DFT results

When Ta2WN3 [R32] is calculated with SevenNet-l3i5 (machine-learned potential), the cell volume per atom is 10 A^3/atom.

When Ba2FeNbO6 [P4/mmm] (+3.6% uniaxial strain along [001]) is calculated with DFT-PBEsol (remark: not the ground state), the cell volume per atom is 13 A^3/atom.

We ran DFT-PBEsol on NiFe [Pm-3m] and found that its cell volume per atom is 11 A^3/atom. As measured, NiFe (P4/mmm) has a volume of 11.49 Å³/atom (diffraction).

We ran DFT-PBEsol on K2W3O9 [P-3m1] and found that its cell volume per atom is 13 A^3/atom.

We ran bond-order (force field) on Cd2SeTe [R3m] (+1.5% biaxial strain in the (0001) plane) and found that its cell volume per atom is 31 A^3/atom.

When 2H-carborundum (-0.75% biaxial strain in the (0001) plane) is calculated with CHGNet 0.3.0 (machine-learned potential), the cell volume per atom is 10 A^3/atom. In experiments on unstrained SiC (P63mc), the volume is 10.34 Å³/atom (diffraction).

We ran PET-OMAD-S+D3(BJ) (machine-learned potential) on HfZrSe4 [P-3m1] and found that its cell volume per atom is 23 A^3/atom.

When aluminium nitride (+1.2% uniaxial strain along [11-20]) is calculated with PET-OMat-S+D3(BJ) (machine-learned potential), the cell volume per atom is 10 A^3/atom. Experimentally, unstrained AlN (P63mc) has a volume of 10.43 Å³/atom (diffraction).

When inverse spinel magnesium indate [Imma] is calculated with vdW-DF, the cell volume per atom is 14 A^3/atom.

We ran rev-vdW-DF2 on 2H-tungsten(IV) telluride [P6_3/mmc] and found that its cell volume per atom is 26 A^3/atom.

When SnGe2SiO8 [Cmm2] is calculated with DFT (r2SCAN), the cell volume per atom is 10 A^3/atom.

When VPtTe4 [P2/m] is calculated with DFT-PBEsol, the cell volume per atom is 25 A^3/atom.

We ran DFT (r2SCAN) on SiO2 [I4/mmm] (+1.5% biaxial strain in the (001) plane) and found that its cell volume per atom is 18 A^3/atom. Experiment gives unstrained SiO2 (P3221) a volume of 12.58 Å³/atom (298 K, diffraction).

We ran DFT-PBE on Mg2Cd6S3Se5 [Cm] (+2% biaxial strain in the (001) plane) and found that its cell volume per atom is 28 A^3/atom.

When CdSnO2 [P4mm] is calculated with DFT (LDA), the cell volume per atom is 16 A^3/atom.

When SrCu2TiSe4 [Ama2] is calculated with DFT-PBE, the cell volume per atom is 25 A^3/atom.